Computed values

TcUK2O6 (P-6m2); r²SCAN; site magnetic moment (max.) 1.34 Bohr magnetons; magnetization 0.00 T; energy gain of the FM state over the most stable alternative spin configuration -107 meV per magnetic atom
TlRbSe (P-43m); r2SCAN+rVV10; mean atomic volume 34 Å^3/atom
Be3W2B (P63/mmc); GGA-PBE; calculated density 11.27 g/cm^3; formation energy ΔE_cp relative to the most competing phases 89 meV/atom; cohesive energy E_c 5.92 eV atom⁻¹; electronic DOS g(E_F) 0.22 per eV per atom
Hg2B2O5 (P21/m); r2SCAN+rVV10; calculated density 6.89 g/cm^3; formation energy ΔE_cp relative to the most competing phases 88 meV/atom; cohesive energy E_c 4.72 eV atom⁻¹
Al4Pt4Y (R-3m); r²SCAN; E_form -1.1 eV atom⁻¹
ReEuB4 (Cmmm); r²SCAN; site magnetic moment (max.) 6.44 Bohr magnetons; magnetization 1.22 T; abs(P(E_F)) 69 %; energy gain of the FM state over the most stable alternative spin configuration 18 meV per magnetic atom
NiRb4O3 (Cc); r²SCAN; mean atomic volume 23 Å^3/atom
CsGeBr3 (Pmn21); r2SCAN+rVV10; calculated density 3.97 g/cm^3; formation energy ΔE_cp relative to the most competing phases 28 meV/atom; cohesive energy E_c 3.07 eV atom⁻¹
ScMgKF6 (P4mm); r²SCAN; calculated density 2.81 g/cm^3; cohesive energy E_c 5.16 eV atom⁻¹
PdUAs (P63/mmc); r²SCAN; calculated density 10.95 g/cm^3; cohesive energy E_c 5.04 eV atom⁻¹; electronic DOS g(E_F) 0.217 per eV per atom
La2Au3Sn6 (I4mm); r²SCAN; mean atomic volume 26 Å^3/atom
CuNCl (P3m1); r2SCAN+D3; E_form -0.4 eV atom⁻¹
Mn4HgTe4 (I4/mmm); r2SCAN+rVV10; site magnetic moment (max.) 4.19 Bohr magnetons; magnetization 0.00 T; energy gain of the FM state over the most stable alternative spin configuration -339 meV per magnetic atom
NbAu3Te4 (P-43m); HSE; calculated E_g^dir 1.76 eV
NiCuRbF6 (F-43m); r²SCAN; E_form -2.2 eV atom⁻¹
Nb2Mn3Fe (P63/mmc); PBE with spin-orbit coupling in second variation; PBE magnetic anisotropy constant K 0.21 MJ/m³; MAE per magnetic atom (PBE) 0.027 meV; PBE orbital magnetic moment of the most magnetic atom 0.012 Bohr magnetons
FeLi2N2 (Ibam); r²SCAN; calculated density 3.21 g/cm^3; formation energy ΔE_cp relative to the most competing phases 37 meV/atom; cohesive energy E_c 3.91 eV atom⁻¹; electronic DOS g(E_F) 0.05 per eV per atom
ScVWO7 (P31c); r²SCAN; calculated density 3.33 g/cm^3; formation energy ΔE_cp relative to the most competing phases 33 meV/atom; cohesive energy E_c 6.43 eV atom⁻¹
Er3Ni2Al2Si2 (Amm2), wavelength: 633, thickness: 10; PBEsol, from the optical spectrum; plasma frequency ω_p of the free electrons 2.96 eV
PbCs3F5 (P63mc); r²SCAN; mean atomic volume 28 Å^3/atom
Mn2YbSb2 (P-3m1); r2SCAN+rVV10; calculated E_gap 0.0 eV [experiment: band gap 0.4 eV (single crystal, thermal activation of resistance)]
LiVH2 (P4/mmm), no spin; r²SCAN; E_form 0.1 eV atom⁻¹
Sc3BTe (Pm-3m); GGA-PBE; E_form -0.6 eV atom⁻¹
GeAsTe (R-3m); r2SCAN+rVV10; E_form 0.0 eV atom⁻¹